Task: estimate the r2SCAN+U result for tetragonal CeCrTiO₆ (#102).
Answer: energy above hull (E_hull) 182 meV per atom and mass density 5.31 g cm⁻³

Task: estimate the r2SCAN+rVV10 result for monoclinic Ca₃Ce₂ThAs₆ (#12).
Answer: volume 26.6 Å3/atom

Task: estimate the r2SCAN meta-GGA result for hexagonal La₂Ir₉B₆ (#191).
Answer: B0 246 GPa

Q: What does r2SCAN meta-GGA give for orthorhombic Ag₂GaAl₆ (#71)?
A: The aluminum 3p occupation number per atom is 2.2 and the mean energy of the filled aluminum 3p states measured from the Fermi level is -4.43 eV.

Task: estimate the r2SCAN+rVV10 shifted to the HSE06 gap result for tetragonal NaInPo₂ (#140).
Answer: calculated onset–gap separation (E_onset − E_gap) 0.67 eV, E_onset (direct absorption, α = 10/μm) 1.93 eV, direct absorption coefficient at 589 nm 27 per μm and ideal solar cell efficiency for a 0.5 μm thick absorber with direct absorption only 13.8 %

Task: estimate the r2SCAN meta-GGA result for tetragonal Co₄Rh₅ (#139).
Answer: Co 3d contribution to N(EF) in states per eV per Co atom 0.72 and Rh 4d contribution to N(EF) in states per eV per Rh atom 0.74

Task: estimate the r2SCAN+rVV10 result for Ca5Te4Se (Immm).
Answer: B0 43 GPa

Q: What does r2SCAN+rVV10 give for orthorhombic C₂H₅Cl₃O (#29)?
A: The elastic modulus c44 is 5.9 GPa, the elastic modulus c55 is 7.0 GPa and the elastic modulus c66 is 4.3 GPa.

Task: estimate the r2SCAN meta-GGA result for monoclinic Nb₂NiS₅ (#12).
Answer: E_f -1.02 eV atom⁻¹

Task: estimate the r2SCAN + spin-orbit coupling result for tetragonal LiSr₂C₃H (#127).
Answer: SOC-induced valence-band spin splitting 0.00 meV, valence-band linear Rashba/Dresselhaus spin-splitting coefficient 0.00 eV Å, conduction band spin-splitting energy 0.00 meV and spin-splitting coefficient α for conduction electrons 0.00 eV Å

Q: What does r2SCAN+rVV10 shifted to the HSE06 gap give for monoclinic Na₂PrSmSe₄ (#10) (remark: 4f levels left out)?
A: The calculated onset–gap separation (E_onset − E_gap) is 0.73 eV, the E_onset (direct absorption, α = 10/μm) is 3.31 eV, the direct absorption coefficient at 589 nm is 0.00 per μm and the ideal solar cell efficiency for a 0.5 μm thick absorber with direct absorption only is 2.3 %.

Task: estimate the r2SCAN meta-GGA result for Zr3Ni2AuZn3 (P-62m).
Answer: B0 142 GPa

Task: estimate the r2SCAN shifted to the HSE06 gap + spin-orbit coupling result for rhombohedral FrPbAs (#160).
Answer: calculated onset–gap separation (E_onset − E_gap) 0.08 eV, E_onset (direct absorption, α = 10/μm) 1.37 eV, direct absorption coefficient at 589 nm 23 per μm and ideal solar cell efficiency for a 0.5 μm thick absorber with direct absorption only 11.3 %

Task: estimate the r2SCAN meta-GGA result for triclinic NbAsO₄ (#2).
Answer: dNN(As–O) 1.76 Å and dNN(Nb–O) 1.80 Å

Task: estimate the r2SCAN meta-GGA result for TaRu5Ga4 (P4/mmm).
Answer: volume-specific absorption cross-section σ_abs/V of a small sphere in H₂O (400–700 nm) 11 μm²/μm³ and volume-specific absorption cross-section σ_abs/V of a small sphere in H₂O (700–1350 nm) 8.8 μm²/μm³

Q: What does r2SCAN meta-GGA give for chalcopyrite beryllium silicon nitride (#122)?
A: The splitting of the top two valence bands is 0.00 eV.

Q: What does r2SCAN+rVV10 give for orthorhombic Ba₂GaAsTe₅ (#62)?
A: The modulus of rigidity is 15.0 GPa, the tensile modulus is 37.7 GPa, the Poisson coefficient is 0.26, the mass density is 5.59 g cm⁻³, the bulk modulus B is 25.9 GPa and the elastic anisotropy index Aᵁ is 0.79.

Task: estimate the r2SCAN meta-GGA result for trigonal ordered Sr₀.₅Ca₀.₅PdGa (#164).
Answer: ħω_p 5.33 eV, root mean square (RMS) electron velocity on the Fermi surface 6.35 ×10⁵ m/s, product of resistivity and mean free path 12.3 ×10⁻¹⁶ Ω m², lowest plasma frequency ωp 3.26 eV, plasma frequency along the direction where it is highest 6.11 eV and product of resistivity and electron mean free path along the most favourable axis 9.69 ×10⁻¹⁶ Ω m²

Task: estimate the r2SCAN meta-GGA result for rhombohedral YSc₃Ni₄ (#166).
Answer: worst-axis resistivity scaling figure of merit ρ0 × λ 11.8 ×10⁻¹⁶ Ω m²

Q: What does r2SCAN+U+rVV10 give for tetragonal MoO(AsO₄) (#85)?
A: The total magnetic moment per atom is 0.00 Bohr magnetons per atom.

Task: estimate the r2SCAN meta-GGA result for tetragonal MgPtAu₂ (#119).
Answer: worst-axis resistivity scaling figure of merit ρ0 × λ 16.4 ×10⁻¹⁶ Ω m²

Q: What does r2SCAN meta-GGA give for hexagonal Zr₆RuBi₂ (#189)?
A: The zirconium 4d occupation number per atom is 3.1, the mean energy of the filled zirconium 4d states measured from the Fermi level is -1.69 eV, the ruthenium 4d occupation number per atom is 7.3, the mean energy of the filled ruthenium 4d states measured from the Fermi level is -2.60 eV, the bismuth 6s occupation number per atom is 1.6 and the mean energy of the filled bismuth 6s states measured from the Fermi level is -11.74 eV.

Task: estimate the HSE06 hybrid DFT result for orthorhombic TeO₂ (tellurium dioxide) (#62).
Answer: calculated smallest direct band-gap energy Eg,dir 4.37 eV, calculated band-gap energy (incl. SOC) 4.20 eV and calculated smallest same-k valence-to-conduction gap with SOC 4.33 eV
In experiments on TeO2 (alpha-TeO2 (paratellurite), P41212), the smallest direct gap is 3.79 eV (powder, diffuse reflectance spectroscopy). In experiments on TeO2 (amorphous), the optical gap is 3.79 eV (bulk glass).

Q: What does r2SCAN meta-GGA give for NaPuF5 (P-1)?
A: The Nv at 300 K is 3.6e+20 cm^-3, the energy offset ΔE to the next same-spin valence band is 0.22 eV and the ΔE to VB top of opposite spin is 2.05 eV.